revTPSS predicts that Fe3Sn (space group P63/mmc) has a magnetic moment per atom of 1.72 μB per atom. Measurements on Fe3Sn (P63/mmc) find a saturation moment per atom of 1.7 μB (single crystal, 2 K, SQUID magnetometry).
PET-OMat-S (machine-learned potential) gives Ag6InSi (space group P4/mmm) (+1.5% (001) biaxial strain) an elastic strain energy of 0.782 meV atom⁻¹ and a ⟨σ_∥⟩ (tension positive) of 0.270 GPa.
WC gives Hg2SeTe (space group P-4m2) (+1.8% shear strain between [110] and [001]) an elastic strain energy of 0.521 meV atom⁻¹ and a τ_shear of 0.323 GPa.
DFT-PBEsol predicts that ZrTiGeSi3 (space group C2) (+1% biaxial strain in the (001) plane) has a calculated bandgap of 0.00 eV.
DFT-PBEsol gives cubic GaN (+2.4% equibiaxial strain in (110), other strain components zero) a calculated lowest direct band-gap energy E_dir of 1.322 eV. Experimentally, unstrained GaN (zincblende, F-43m) has a band gap of 3.3 eV (direct).
DFT-r2SCAN gives Ti2HgC2 (space group P4mm) an enthalpy of formation of -0.09 eV per atom.
HSE06@PBE predicts that a 2D form of Ga4Te2SeS has a calculated lowest direct band-gap energy E_dir of 1.644 eV.
rev-vdW-DF2 gives AlB2N3 (space group Amm2) a unit-cell parameter a of 6.320 angstrom, a b-axis length of 2.674 angstrom, a length of lattice vector c of 14.39 angstrom, a D_calc of 2.475 g/cm³, a mean distance to the closest neighbouring atom of 1.496 angstrom and a shortest Al nearest-neighbour distance of 1.726 angstrom.
DFT-PBEsol predicts that Ba3HfTi2O9 (space group P4/mmm) (at 3 GPa) has a unit-cell parameter a of 4.034 angstrom, a length of lattice vector c of 12.01 angstrom, a D_calc of 7.053 g/cm³, a mean distance to the closest neighbouring atom of 2.151 angstrom, a shortest O nearest-neighbour distance of 1.942 angstrom and a longest O bond length in the first coordination shell of 2.100 angstrom.
HSE06@PBE predicts that Ga3PAs2 (space group Pmm2) has a calculated bandgap of 1.74 eV.
PET-OMat-S (machine-learned potential) gives Ag3Co3Sn2 (space group R-3m) a G_VRH of 24.75 GPa, a Hill Young's modulus E_H of 68.70 GPa, an elastic stiffness constant C11 of 173.0 GPa, an elastic stiffness constant C12 of 91.24 GPa, an elastic stiffness constant C13 of 57.89 GPa and an elastic stiffness constant C33 of 164.9 GPa.
DFT-PBE gives CaAgCoAs2 (space group I-4m2) (-1.5% (001) biaxial strain) a (001) out-of-plane strain of 2.753 %.
PET-OMat-S (machine-learned potential) gives Sc4Te (space group P-421c) an elastic stiffness constant C44 of 29.44 GPa, an isotropic Poisson ratio (VRH) of 0.268, a longitudinal sound velocity v_l (polycrystalline) of 4.889 km/s, a transverse elastic wave velocity in the polycrystal of 2.753 km/s and a Θ_D (elastic) of 311.9 K.
HSE06@PBE gives tetragonal rutile SnO2 (-2% (001) biaxial strain) a calculated lowest direct band-gap energy E_dir of 2.549 eV. Experiment gives unstrained SnO2 (rutile, P42/mnm) a band gap of 3.7 eV.
DFT-PBE gives HfZrSi2O8 (space group I-4m2) (+2.4% strain applied along the [100] axis) an average volume per atom of 11.3 Å³/atom.
DFT-PBEsol gives TiMoN (space group P3m1) (cell parameters taken from TiMoC) a product of resistivity and electron mean free path in the ab plane of 10.93 10⁻¹⁶ Ω m² and an out-of-plane (c-axis) ρλ product of 10.20 10⁻¹⁶ Ω m².
DFT-PBE gives YScN2 (space group P4/mmm) (-1.5% strain applied along the [100] axis) an elastic strain energy of 3.055 meV atom⁻¹ and a tension-positive uniaxial stress of -4.944 GPa.
MACE-MPA-0 (machine-learned potential) predicts that ScNbO4 (space group Cmmm) has a G_VRH of 81.32 GPa, a Hill Young's modulus E_H of 210.9 GPa, an isotropic Poisson ratio (VRH) of 0.297, a longitudinal sound velocity v_l (polycrystalline) of 7.876 km/s, a transverse elastic wave velocity in the polycrystal of 4.232 km/s and a Θ_D (elastic) of 609.4 K.
DFT-PBE predicts that orthorhombic BaTiO3 ([100] axis strained by +4.5%, remaining dimensions unchanged) has an effective mass of electrons of 1.02 m0. As measured, unstrained BaTiO3 (P4mm) has an electron mass of 6.5 m_e.
PET-OMat-S+D3(BJ) (machine-learned potential) predicts that In4BAs2Sb3 (space group Cm) has a min. optical phonon freq. at Γ (imag. as negative) of 32.67 cm-1.
HSE06@PBE gives Y2CdZrO6 (space group P21/c) (+1.5% strain applied along the [100] axis) a calculated bandgap of 3.35 eV.
SevenNet-l3i5 (machine-learned potential) gives Nb2O5 (space group I4/mmm) (at 5 GPa) an average volume per atom of 19.0 Å³/atom. When Nb2O5 (C2/c) at ambient pressure is measured, the volume is 11.91 Å³/atom (diffraction).
DFT-PBE predicts that VTaO4 (space group Cmmm) has an average DOS within approximately ±0.2 eV of the Fermi level of 0.516 states/eV per atom, a spin polarisation near the Fermi level of 94.57 % and a maximum site-projected spin moment of 1.755 μB.
PET-OMat-S (machine-learned potential) gives PtCoNi6 (space group P4/mmm) a G_VRH of 90.62 GPa, a Hill Young's modulus E_H of 236.6 GPa, an elastic stiffness constant C11 of 277.4 GPa, an elastic stiffness constant C12 of 163.8 GPa, an elastic stiffness constant C13 of 166.0 GPa and an elastic stiffness constant C33 of 279.0 GPa.
DFT-PBEsol predicts that TaNbBi2 (space group Imm2) has a D_calc of 12.84 g/cm³, a mean distance to the closest neighbouring atom of 2.851 angstrom, a unit-cell parameter a of 3.775 angstrom, a b-axis length of 3.833 angstrom, a length of lattice vector c of 12.37 angstrom and a mean distance between the bismuth site and the 6 closest atoms of 2.856 angstrom.
DFT-r2SCAN predicts that TiSiC2 (space group P3m1) (+4.5% strain applied along the [1-100] axis) has an elastic strain energy of 21.52 meV atom⁻¹ and a tension-positive uniaxial stress of 13.01 GPa.
r2SCAN+D4 predicts that a 2D form of BiSbSe3 (under an in-plane biaxial strain of +0.75%) has an effective mass of electrons of 0.13 m0.
DFT-PBE gives Y2O3 (space group P6/mmm) (initial structure: P321) a calculated bandgap of 1.86 eV. Experiment gives Y2O3 (Ia-3) a band gap of 5.6 eV (approximate).
DFT-PBEsol predicts that Ta3NbC4 (space group Cmmm) has an average volume per atom of 11.0 Å³/atom.
PBE+U gives Cr4Bi2O9F2 (space group C2/m) a unit-cell parameter a of 14.63 angstrom, a b-axis length of 3.798 angstrom, a length of lattice vector c of 10.41 angstrom and a β (conventional cell) of 134.2 °.
PET-MAD-S 1.6 (machine-learned potential) predicts that a 2D form of Sn2ZrPtS4Se4 (+3% in-plane uniaxial strain perpendicular to the shortest lattice vector) has an elastic strain energy of 7.065 meV atom⁻¹ and a uniaxial stress (tension positive) of 1.867 N/m.
DFT-PBEsol predicts that InGaAl2O6 (space group R3) (+2.4% strain applied along the [0001] axis) has a mean lateral strain ε_lat of -0.453 %.